First-principles data

DFT (r2SCAN) gives B4P3Sb in #156 (remark: without LO-TO splitting) a maximum zone-center phonon frequency (no LO-TO splitting) of 800 cm-1. PET-OMat-S (machine-learned potential) predicts that LaCuGa2Al in #119 (remark: without LO-TO splitting) has a maximum zone-center phonon frequency (no LO-TO splitting) of 282 cm-1. DFT (PBEsol) gives Pt3Ag2Cu in #164 (+2% uniaxial strain along [11-20]) (remark: without LO-TO splitting) a maximum zone-center phonon frequency (no LO-TO splitting) of 243 cm-1. DFT (r2SCAN) gives Ru5Ni in #123 (remark: without LO-TO splitting) a maximum zone-center phonon frequency (no LO-TO splitting) of 247 cm-1. rVV10 gives H2SO4 in #15 (at 3 GPa) (remark: without LO-TO splitting) a maximum zone-center phonon frequency (no LO-TO splitting) of 2980 cm-1. PET-OMat-S (machine-learned potential) gives TaTi2W3C3 in #156 (remark: without LO-TO splitting) a maximum zone-center phonon frequency (no LO-TO splitting) of 655 cm-1. DFT (r2SCAN) predicts that HfTi2Au in #123 (on the lattice of HfZr2Au) (remark: without LO-TO splitting) has a maximum zone-center phonon frequency (no LO-TO splitting) of 179 cm-1. DFT (r2SCAN) gives SrS2 in #15 (remark: without LO-TO splitting) a maximum zone-center phonon frequency (no LO-TO splitting) of 468 cm-1. Experiment gives SrS2 (C2/c) a highest zone-centre phonon of 474 cm⁻¹ (nanostructure, Raman). BEEF-vdW predicts that open-framework Si (Si24) (+1.6% uniaxial strain along [010], other dimensions held) (remark: without LO-TO splitting) has a maximum zone-center phonon frequency (no LO-TO splitting) of 508 cm-1. In experiments on unstrained Si (diamond, Fd-3m), the highest zone-centre phonon is 520.2 cm⁻¹ (single crystal, 298 K, Raman scattering). SOGGA11 gives Sr3PtO4 in I4/mmm (on the lattice of Ba3PtO4) (remark: without LO-TO splitting) a maximum zone-center phonon frequency (no LO-TO splitting) of 568 cm-1. r²SCAN+D3(BJ)-ATM predicts that CsNa2YCl6 in #146 (remark: without LO-TO splitting) has a maximum zone-center phonon frequency (no LO-TO splitting) of 271 cm-1. PET-OMat-S (machine-learned potential) predicts that HfAl5 in #65 (+2% uniaxial strain along [001], other dimensions held) (remark: without LO-TO splitting) has a maximum zone-center phonon frequency (no LO-TO splitting) of 289 cm-1.